First-principles data

## Ga3InO6 (Cm, No. 8), biaxial ε∥ = -2%, (010) plane
DFT-r2SCAN results
average electron effective mass: 0.24 m_0

## Li6S2HI (C2)
MACE-MPA-0 (machine-learned potential) results
remark: without LO-TO splitting
top zone-centre optical mode: 938 cm-1

## O4PbSn3 (R3m, No. 160), pressurized to 1 GPa
rev-vdW-DF2 results
lattice parameter along the a axis: 3.863 Å
c lattice constant: 38.15 Å
theoretical density: 6.339 g/cc
⟨dNN⟩: 2.210 Å
⟨d⟩ from the Pb site to its 4 NNs: 2.341 Å

## InNbO8TaY (P2, No. 3)
MACE-MPA-0 (machine-learned potential) results
V/N: 13 Å³/atom

## GeSiTiZr (Pm, No. 6), pressurized to 4 GPa
DFT-PBEsol results
calculated energy gap: 0.0 eV

## SSeZn2 (Cm, No. 8)
HSE06@PBE results
calculated energy gap: 2.8 eV

## Cd2MgO4Sn (P4mm, No. 99), pressurized to 2.5 GPa
DFT-r2SCAN results
calculated smallest direct gap: 1.350 eV

## CaSn (Cmcm, No. 63), [001] axis strained uniaxially by -2%
WC results
V/N: 29 Å³/atom

## Au3Fe3O8 (R32, No. 155), biaxial ε∥ = -1%, (0001) plane
DFT-PBE results
lattice parameter along the a axis: 7.747 Å
c lattice constant: 9.927 Å
theoretical density: 8.558 g/cc
⟨dNN⟩: 1.907 Å
shortest Fe–X distance (X in the first shell): 1.827 Å
longest Fe bond length in the first coordination shell: 1.926 Å

## Al2AsP (R3m, No. 160), pressurized to 3 GPa
DFT-r2SCAN results
calculated energy gap: 1.7 eV

## C4Hf5Mo (P-3m1, No. 164)
DFT-r2SCAN results
remark: doubtful: the k-mesh, or the interpolation on it, may be too coarse
DOS near EF (about ±0.2 eV): 0.351 states/eV per atom

## GaO3Sc (Cm, No. 8), in the GaAlO3 lattice
DFT (LDA) results
average electron effective mass: 0.44 m_0

## Cd3S2Te (P3m1, No. 156)
PET-OMAD-S (machine-learned potential) results
remark: without LO-TO splitting
top zone-centre optical mode: 290 cm-1

## Al2O8TaV (Cm, No. 8)
DFT-PBE results
calculated smallest direct gap: 2.271 eV

## CrHfMo2 (P2/m, No. 10), shear strain of +3.38% between the [010] and [100] directions
DFT-PBE results
DOS near EF (about ±0.2 eV): 0.846 states/eV per atom
average band velocity magnitude at EF: 4.389 10⁵ m/s

## layered hexagonal AlN (P63/mmc), -2.4% uniaxial strain along [0001]
MACE-MPA-0+D3(BJ) (machine-learned potential) results
V/N: 10 Å³/atom
experiment: unstrained AlN (P63mc): volume = 10.43 Å³/atom (diffraction)

## OsS6Sr2Ti (I4/m, No. 87)
MACE-MPA-0 (machine-learned potential) results
elastic stiffness constant C44: 19.07 GPa
VRH Poisson's ratio: 0.343
longitudinal sound speed in the polycrystalline material: 4.876 km s⁻¹
polycrystalline shear wave velocity: 2.384 km s⁻¹
θD from elastic constants: 289.2 K

## Al4AsP3 (Pm, No. 6)
WC results
formation energy per atom: -0.6 eV per atom

## Nb2AsP (Pc)
DFT-PBE results
lattice parameter along the a axis: 4.821 Å
unit-cell parameter b: 4.820 Å
c lattice constant: 6.272 Å
theoretical density: 7.199 g/cc
⟨dNN⟩: 2.567 Å
∠(a, c) of the conventional cell: 112.6 degrees

## 1T-TaTe2 (P-3m1, No. 164)
r2SCAN+rVV10 results
remark: doubtful: it includes the strain energy of another functional's geometry
energy relative to the C2/m phase: 42.49 meV/atom

## Ti2Nb2VN5 (I4mm), +2% biaxial strain in the (100) plane
BLYP results
DOS near EF (about ±0.2 eV): 0.582 states/eV per atom
average in-plane normal stress (+ tensile, − compressive): 8.190 GPa

## AsHfI (P3m1, No. 156), biaxial ε∥ = -1%, (0001) plane
GLLB-SC results
calculated energy gap: 1.8 eV

## Cd5O6Sn, 2D sheet
DFT-r2SCAN results
remark: doubtful
ionization energy: 4.3 eV

## GeH2 (P43212), +1.12% shear strain between [100] and [001]
rev-vdW-DF2 results
⟨dNN⟩: 1.668 Å
shortest H–X distance (X in the first shell): 1.668 Å
longest H bond length in the first coordination shell: 1.669 Å

## C5PbSi4 (R3m, No. 160)
GFN1-xTB (tight binding) results
V/N: 12 Å³/atom

## Pb3SeTe2 (P-3m1), on the lattice of Sn3SeTe2
DFT-r2SCAN results
⟨dNN⟩: 3.103 Å
⟨d⟩ from the Pb site to its 6 NNs: 3.127 Å

## Ti3C2Ge (P63/mmc), at 4.5 GPa
DFT-r2SCAN results
DOS near EF (about ±0.4 eV): 0.296 states/eV per atom

## Ga2Sb2Se3Te3 (C2/m, No. 12)
MACE-MPA-0 (machine-learned potential) results
GH: 9.10 GPa
VRH Young's modulus: 23.01 GPa
VRH Poisson's ratio: 0.264
longitudinal sound speed in the polycrystalline material: 2.274 km s⁻¹
polycrystalline shear wave velocity: 1.288 km s⁻¹
θD from elastic constants: 136.7 K

## CdBeSSe (Cm)
HSE06@PBE results
calculated smallest direct gap: 2.531 eV

## Mg2S3SeZn2 (P3m1, No. 156), biaxial ε∥ = -1.6%, (0001) plane
SevenNet-l3i5+D3(BJ) (machine-learned potential) results
V/N: 21 Å³/atom

## As2Pt (Pnnm, No. 58)
PET-OMat-S (machine-learned potential) results
bulk modulus B: 133 GPa
experiment: As2Pt (Pa-3): bulk modulus = 220 GPa (high-pressure equation of state)

## BaHfO6SrZr (Pmmm, No. 47)
HSE03 results
calculated smallest direct gap: 4.799 eV